First-principles data

When ZnS [P63mc] (+2% biaxial strain in the (0001) plane) is calculated with r2SCAN (remark: without LO-TO splitting), the highest zone-center phonon is 335 cm⁻¹. Measurements on unstrained ZnS (F-43m) find a highest zone-centre phonon of 277 cm⁻¹ (Raman scattering at room temperature).

We ran MACE-MPA-0 (machine-learned potential) on TiZr2HfO8 [P-42m] and found that its volume is 11 Å³ per atom.

We ran PBEsol on VCsTe2 [C2/c] and found that its formation energy is -0.6 eV per atom.

We ran PBEsol on Au2GaSb [R-3m] and found that its lowest optical phonon at the zone centre (negative if imaginary) is 72.69 cm⁻¹.

We ran HISS on Ag3Pt [Pm-3m] (uniaxial strain ∥ [001]: +2%, transverse dimensions constant) and found that its density of states within about 0.2 eV of the Fermi level is 0.229 states/eV per atom, its mean Fermi velocity is 12.13 10⁵ m/s, its energy relative to the unstrained cell is 2.824 meV/atom and its uniaxial stress, positive in tension is 2.799 GPa.

We ran TASK on ZrAg3NaSe4 [P-43m] (-1% (111) biaxial strain) and found that its calculated smallest direct gap is 2.934 eV.

We ran HSE06 on Bi3Al3K2CsH3 [R3] and found that its density is 4.559 g/cm³, its mean distance to the nearest neighbour is 2.214 Å, its lattice constant a is 7.800 Å, its lattice constant c is 19.12 Å, its mean distance from Cs to its 3 nearest neighbours is 2.906 Å and its mean distance from K to its 3 nearest neighbours is 2.714 Å.

We ran PBEsol+DMFT on Al4Co4Si3Ge [I4mm] and found that its largest lasting moment of a d shell in the paramagnet is 0.214 μB, its largest instantaneous moment of a d shell is 1.332 μB and its mass enhancement of the quasiparticles is 1.347.

When AgZrMg4 [P4/mmm] is calculated with PET-MAD-S 1.6 (machine-learned potential) (remark: without LO-TO splitting), the highest zone-center phonon is 261 cm⁻¹.

When Ta8Al [I4/mmm] is calculated with r2SCAN, the calculated band gap is 0.0 eV.

We ran r2SCAN on Rh2BaSi [R-3m] and found that its volume is 21 Å³ per atom.

When InGa3P2Sb2 [Pm] (-1.5% uniaxial strain along [100]) is calculated with HSE06, the volume is 25 Å³ per atom.

When GaCuY2 [Fm-3m] is calculated with HSE06, the calculated band gap is 0.0 eV.

When GeSi7C2 [R3m] (-3% biaxial strain in the (0001) plane) is calculated with HSE06, the volume is 16 Å³ per atom.

When MgZr3Cu2NiAl2 [Amm2] is calculated with r2SCAN, the calculated band gap is 0.0 eV.

When In4Sb3Bi [P-43m] is calculated with r2SCAN (remark: doubtful: differences from other cells or methods may come from unequal k-meshes, smearings or other settings; without LO-TO splitting), the highest zone-center phonon is 168 cm⁻¹.

When 2H-WS2 [P63/mmc] is calculated with TASK, the calculated smallest direct gap is 2.004 eV. In the lab, it shows a smallest direct gap of 1.97 eV (spectroscopic ellipsometry).

When WC-type ZrSe [P-6m2] is calculated with PET-MAD-S 1.6 (machine-learned potential) (remark: without LO-TO splitting), the highest zone-center phonon is 226 cm⁻¹.

When orthorhombic ZnSiN2 (+0.5% (001) biaxial strain) is calculated with PBEsol, the volume is 10 Å³ per atom.

We ran PET-OMat-S (machine-learned potential) on Ge5Si3 [Cm] (-2% (010) biaxial strain) (remark: without LO-TO splitting) and found that its highest zone-center phonon is 410 cm⁻¹.

When AlB2P2Sb [P3m1] (on the lattice of GaB2P2Sb) is calculated with PET-OMat-S (machine-learned potential) (remark: without LO-TO splitting), the highest zone-center phonon is 706 cm⁻¹.

We ran PET-OMat-S (machine-learned potential) on AuRb3C4N4 [R3c] and found that its formation energy is -0.2 eV per atom.

When BiSc2O2 [I4/mmm] is calculated with HSE06, the density of states within about 0.2 eV of the Fermi level is 0.091 states/eV per atom.

When FePd2Cu [P4/mmm] (+1.5% uniaxial strain along [001], other dimensions held) is calculated with optPBE-vdW, the magnetic moment is 0.9 μB per atom.